First-principles data

Formula	Symmetry	System	Method	Remark	Result	experiment
Zr$_{3}$PdNiCuAl$_{3}$	No. 174	-0.75% biaxial strain in the (11-20) plane	HSE	-	mean atomic volume 17 Å^3/atom	-
TiOsFeAl	F-43m	+3.6% biaxial strain in the (001) plane	HSE	-	magnetic moment 0.7 μ_B/atom	-
PbZnTe$_{2}$	No. 122	-	HSE	-	calculated bandgap 1.3 eV	-
CoPt$_{6}$In	No. 123	+1% biaxial strain in the (001) plane, other dimensions held	MACE-MPA-0 (machine-learned potential)	not the ground state	elastic strain energy 4.251 meV atom⁻¹; average of the two in-plane principal stresses (tension taken as positive) 4.232 GPa	-
RuCu2O5	I4mm	-2.4% biaxial strain in the (001) plane, other dimensions held	rev-vdW-DF2	-	average DOS within approximately ±0.2 eV of the Fermi level 0.219 states/eV per atom; elastic strain energy 14.91 meV atom⁻¹; average of the two in-plane principal stresses (tension taken as positive) -5.641 GPa	-
Cu2BiYTe4	P2/m	-	evGW@r2SCAN	-	calculated lowest direct bandgap 1.741 eV; median energy of optical transitions 3.544 eV	-
Fe$_{3}$Pd$_{3}$Co$_{2}$	No. 47	-	GGA-PBEsol	-	mean atomic volume 12 Å^3/atom	-
WCo$_{4}$Au$_{4}$	No. 8	-	HSE	doubtful: it includes the strain energy of another functional's geometry	heat of formation 0.2 eV atom⁻¹	-
RuCoPbO$_{6}$	No. 149	-1.5% uniaxial strain along [0001]	r²SCAN	-	average DOS within approximately ±0.2 eV of the Fermi level 0.309 states/eV per atom; spin polarisation in the vicinity of the Fermi level 73.41 %; largest single-site spin moment (m$_{max}$) 1.156 μ_B	-
ScGaAl$_{2}$O$_{6}$	No. 164	+1.5% uniaxial strain along [0001]	r²SCAN	-	lattice parameter along the a axis 3.129 Å; lattice constant c 11.83 Å; crystallographic density D$_{x}$ 4.379 g/cc; average nearest-neighbor distance ⟨d$_{NN}$⟩ 1.909 Å; minimum first-shell distance around O 1.807 Å; maximum first-shell bond length around oxygen 2.107 Å	-
Na$_{3}$NiO$_{2}$	No. 136	-	r²SCAN	-	magnetic moment 0.2 μ_B/atom	-
Tl$_{2}$TeO$_{2}$F$_{4}$	No. 87	-	HLE16	-	calculated lowest direct bandgap 2.853 eV	-
SrCoIn	No. 62	on the lattice of SrIrIn	r²SCAN	-	bulk modulus K 44 GPa	-
YIn$_{2}$AlN$_{4}$	No. 12	-	GGA-PBEsol	-	mean atomic volume 12 Å^3/atom	-
AlGaTe$_{2}$	No. 8	-	rVV10	-	hole effective mass (harmonic mean over directions) 0.169 m0	-
θ-Al$_{2}$Cu	-	-1.2% biaxial strain in the (100) plane	BEEF-vdW	-	calculated bandgap 0.0 eV	unstrained Al2Cu (Al2Cu type, I4/mcm): band gap = 0 eV (a metal, no gap)
NpFe$_{2}$Si$_{2}$	No. 139	+1.5% biaxial strain in the (001) plane	GGA-PBEsol	-	average DOS within approximately ±0.2 eV of the Fermi level 2.104 states/eV per atom; spin polarisation in the vicinity of the Fermi level 72.19 %; largest single-site spin moment (m$_{max}$) 3.101 μ_B; elastic strain energy 5.766 meV atom⁻¹; average of the two in-plane principal stresses (tension taken as positive) 4.479 GPa	-
Ba6SnO8	Fm-3m	+1.5% biaxial strain in the (001) plane	HSE	-	crystallographic density D$_{x}$ 5.621 g/cc; average nearest-neighbor distance ⟨d$_{NN}$⟩ 2.441 Å; minimum first-shell distance around Sn 2.149 Å; maximum first-shell bond length around tin 2.165 Å; strain component in the direction normal to (001) -1.072 %	-
K$_{2}$Au$_{2}$ZrTe$_{4}$	No. 5	-	r²SCAN	-	conduction-band effective mass 2.92 m0	-
Ga2SeS	P-3m1	-	PET-OMAD-S+D3(BJ) (machine-learned potential)	without LO-TO splitting	highest phonon wavenumber at q = 0 (without LO–TO splitting) 342 1/cm	GaSe0.5S0.5 (alloy, layered hexagonal, P63/mmc): highest zone-centre phonon = 340 cm⁻¹ (Raman spectroscopy)
Ba$_{4}$AsTe$_{2}$I	No. 139	-	GGA-PBEsol	-	elastic stiffness c13 9.36 GPa; elastic stiffness c33 62.34 GPa; elastic stiffness c44 10.31 GPa; isotropic Poisson ratio (VRH) 0.265; polycrystalline longitudinal sound velocity 3.193 km/s; transverse acoustic velocity v$_{T}$ in polycrystalline form 1.807 km/s	-
AlGeSb	No. 164	-	GGA-PBEsol	-	mean atomic volume 27 Å^3/atom	-
Fe$_{2}$Rh$_{4}$InGa	No. 123	-	r²SCAN	-	magnetic moment 1.1 μ_B/atom	-
Pb$_{2}$CdS$_{2}$Se	No. 44	+1.5% shear strain between [001] and [100]	GW (G0W0@HSE06)	-	calculated bandgap 1.3 eV	-